We ran rigid-ion Morse (force field) on ordered Sn$_{0.5}$Si$_{0.5}$O$_2$ (P2$_1$, no. 4) (remark: doubtful: it relaxed to a cell whose proportions differ from the given one's by over 8%) and found that its volume is 15 Å³/atom.
We ran r²SCAN on GeSi$_9$TaW$_4$ (I4mm, no. 107) and found that its theoretical band gap is 0.0 eV.
We ran PBE+D3 on Ga5AlN6 (P3m1) (-1.5% biaxial strain in the (0001) plane) and found that its hole mass (harmonic mean over directions) is 0.535 m_e.
When Al$_2$GaIn$_4$P$_7$ (R3m, no. 160) (uniaxially strained by -3% along [0001]) is calculated with GFN1-xTB (tight binding), the energy relative to the unstrained cell is 6.696 meV/atom and the uniaxial stress, positive in tension is -2.913 GPa.
We ran vdW-DF2 on Se$_2$Te$_2$WZr (P3m1, no. 156) (same cell size and shape as WMoSe$_2$Te$_2$) and found that its density of states within about 0.2 eV of the Fermi level is 0.572 states/eV per atom.
When tetragonal tungsten silicide (I4/mmm, no. 139) (uniaxially strained by -3% along [100], zero transverse strain) is calculated with rev-vdW-DF2, the theoretical band gap is 0.0 eV. Measurements on WSi2 (hexagonal, P6222) find a band gap of 0.4 eV (film, resistivity vs temperature).
When a sheet of SbI3 (+1.6% biaxial strain in its plane) is calculated with HSE06@PBE, the theoretical band gap is 2.8 eV.
We ran GGA-PBEsol on manganese nickel nitride (P4/mmm, no. 123) and found that its volume is 10 Å³/atom. As measured, Mn3NiN (Pm-3m) has a volume of 11.74 Å³/atom (diffraction).
We ran PET-OMat-S (machine-learned potential) on Au$_5$Sb (R32, no. 155) and found that its volume is 19 Å³/atom.
We ran GGA-PBEsol on HfTiGe2Si2 (C2) (-1.2% biaxial strain in the (001) plane) and found that its density of states within about 0.2 eV of the Fermi level is 0.337 states/eV per atom, its energy relative to the unstrained cell is 4.666 meV/atom and its mean in-plane stress, positive in tension is -3.947 GPa.
When ordered Sn$_{0.5}$Ge$_{0.5}$ (R3m, no. 160) is calculated with GGA-PBEsol, the volume is 29 Å³/atom.
When WMo3Se2Te6 (P3m1) (-3% uniaxial strain along [1-100]) is calculated with rev-vdW-DF2, the lattice constant a is 3.405 Å, the lattice constant c is 27.76 Å, the density is 8.163 g/cm³, the mean distance to the nearest neighbour is 2.652 Å, the shortest distance from Te to its first shell of neighbours is 2.700 Å and the longest distance from Te to its first shell of neighbours is 2.732 Å.